Simulation summary

Task: estimate the PBEsol result for Fe3Co2Pt (P-3m1).
Answer: formation energy 0.00 eV/atom

Task: estimate the LDA result for monoclinic As3 In7 Sb4 (Cm) (remark: doubtful: it includes the strain energy of another functional's geometry).
Answer: formation energy -0.14 eV/atom

Experiment gives FeB (Pnma) a formation enthalpy of -71.2 kJ/mol, or -0.369 eV/atom (powder, 298 K).
Task: estimate the LDA result for B27 FeB.
Answer: formation energy -0.44 eV/atom

Q: What does LDA give for tetragonal double perovskite Sr₂CdWO₆ (remark: doubtful: it includes the strain energy of another functional's geometry)?
A: The formation energy is -2.84 eV/atom.